DFT results

Crystal & Symmetry & System & Functional & Result & observed \\
\hline
Ga$_{3}$N$_{2}$P & R32, rhombohedral & - & HSE06 & calculated min. direct gap 2.953 eV & - \\
BaCu$_{2}$Se$_{2}$ & Pnma, orthorhombic & - & GW (G0W0 from r²SCAN) & calculated min. direct gap 1.108 eV; median optical excitation energy 4.438 eV & optical gap = 1.8 eV (roughly, at room temperature, by optical transmission and diffuse reflectance, on a polycrystal) \\
MoIr3Co2 & C2/m & - & PBEsol & unit-cell edge length a 8.682 angstrom; cell parameter along the b axis 2.677 angstrom; c 7.448 angstrom; density 16.70 g/cm3; average nearest-neighbor distance 2.600 angstrom; conventional unit-cell parameter β 114.7 deg & - \\
Au$_{2}$HgGeS$_{4}$ & I-42m, tetragonal & - & r²SCAN & heat of formation -0.12 eV/atom & - \\
C15 EuRh$_{2}$ & - & (001) biaxial strain, ε = -1.2% & PBEsol+SOC & average DOS within approximately ±0.2 eV of the Fermi level 2.427 states/eV per atom; max. atomic spin moment m$_{s}$ 6.360 μB; maximum magnitude of the site-projected orbital moment 0.642 μB & - \\
Sc$_{5}$Bi$_{4}$S & I4/mmm, tetragonal & - & PBEsol & elastic constant C$_{33}$ 154.3 GPa; elastic constant C$_{44}$ 24.39 GPa; Poisson's ratio from the Hill-averaged bulk and shear moduli 0.275; v$_{L}$ (polycrystal) 3.936 km s⁻¹; S-wave velocity of the polycrystalline material 2.192 km s⁻¹; θ$_{D}$ from elastic constants 250.4 K & - \\
V$_{2}$Ir$_{3}$Zn & P4/mmm, tetragonal & - & r²SCAN & unit-cell edge length a 2.811 angstrom; c 10.44 angstrom; density 14.97 g/cm3; average nearest-neighbor distance 2.605 angstrom & - \\
Ni$_{2}$AgCu$_{5}$ & C2/m, monoclinic & - & r²SCAN & unit-cell edge length a 16.79 angstrom; cell parameter along the b axis 2.582 angstrom; c 4.415 angstrom; density 9.449 g/cm3; average nearest-neighbor distance 2.496 angstrom; conventional unit-cell parameter β 94.26 deg & - \\
In$_{8}$P$_{3}$Sb$_{5}$ & Cm, monoclinic & Cm chemical order, 42% hetero-pairs & vdW-DF-C09 & calculated band gap E$_{g}$ 0.00 eV & - \\
C$_{2}$H$_{6}$Cl$_{5}$SeTa & Cmc2$_{1}$, orthorhombic & - & r²SCAN+D3(BJ) & mean atomic volume 17.2 Å³/atom & - \\
Ti$_{3}$V$_{3}$Ir$_{2}$ & R32, rhombohedral & - & r²SCAN & heat of formation -0.58 eV/atom & - \\
GaAl$_{4}$As$_{4}$Sb & I-4m2, tetragonal & - & PET-OMat-S (machine-learned potential) & bulk modulus K 61 GPa & - \\